| Crystal | Space group | Case | Method | Cell volume per atom [A^3/atom] | experimental value |
|---|---|---|---|---|---|
| Ir$_2$PtCoGe$_2$Si$_6$ | #6 | (001) plane strained biaxially by -2% | r2SCAN+SOC | 15.0 | - |
| Zr-Ti-Ag compound Zr$_2$Ti$_2$Ag | #65 | - | DFT-PBEsol | 18.8 | - |
| Pt2Si3 | P-4c2 | - | DFT-r2SCAN | 15.5 | - |
| MoPt3Si2 | P4/mmm | - | SevenNet-l3i5 (machine-learned potential) | 14.7 | - |
| Cs$_2$AuP (cesium gold phosphide) | #63 | - | DFT-HSE06 | 35.7 | - |
| orthorhombic caesium lead bromide | - | - | DFT-PBEsol | 36.6 | volume 39.83 Å³/atom (diffraction) |
| CsCl-type plutonium monosulphide | - | - | DFT-PBEsol | 19.0 | PuS (Fm-3m): volume 21.14 Å³/atom (diffraction) |
| Yb-Pd-Pt compound YbPd$_2$Pt | #123 | - | DFT-PBEsol | 15.8 | - |
| CBrN | #59 | external pressure of 1.5 GPa | PBEsol+D3(BJ) | 18.0 | - |
| C$_6$H$_6$Se$_4$ | #4 | - | r2SCAN+D3(BJ) | 13.9 | - |
| FePt3Co8 | P2/m | - | PET-OMat-S (machine-learned potential) | 12.3 | - |
| C$_4$H$_{12}$I$_4$N$_2$ | #2 | - | DFT-HSE06 | 16.2 | volume 14.74 Å³/atom (295 K, diffraction) |
| BiAs$_2$Te$_3$ | #164 | - | rev-vdW-DF2 | 29.2 | - |
| V$_2$RbS$_2$O | #123 | - | r2SCAN+D3(BJ)-ATM | 18.5 | - |
| Fe-Co-Pt-Ni compound Fe$_3$CoPtNi$_7$ | #47 | (001) plane strained biaxially by +0.5% | DFT-PBEsol | 11.1 | - |
| AgLaSe$_2$ (silver lanthanum selenide) | #166 | - | DFT-PBEsol | 24.6 | - |